Crystal  Space group  System  Functional  Remark  Result  experiment
monoclinic Nb3Se5Cl7  P2_1/m, no. 11  -  revPBE  it relaxed far from the starting structure  calculated Eg^dir 1.22 eV  band gap = 1.49 eV (monoclinic, 300 K)
α-aluminum hydride  -  -  DFT-LDA  -  calculated Eg^dir 2.51 eV  optical gap = 3.72 eV (powder, UV-vis diffuse reflectance absorption edge)
millerite (nickel(II) sulfide)  -  -  PBE+D3  D3 may have made this false  volume 13.4 Å3/atom  volume = 14.02 Å³/atom (diffraction)
titanium tin carbide MAX phase  -  -  DFT-LDA  -  C33 293 GPa; C44 112 GPa; C66 101 GPa  -
orthorhombic nickel sulfate (NiSO4)  Cmcm, no. 63  -  rev-vdW-DF2  -  volume 10.7 Å3/atom  volume = 10.68 Å³/atom (diffraction)
rhombohedral barium chromate(V) (Ba3Cr2O8)  R-3m, no. 166  geometry: r2SCAN+U  HSE06 hybrid DFT  on the structure from r²SCAN+U, of the electrons alone, at long wavelengths  refr. index 1.93; n_max − n_min 0.0129  -
tetragonal K2Ce(PO4)2  I4_1/amd, no. 141  -  revPBE+D3  -  ΔHf -2.53 eV per atom  -
Co2Si  Pnma  -  DFT (PBE)  -  volume 10.6 Å3/atom  volume = 10.89 Å³/atom (diffraction)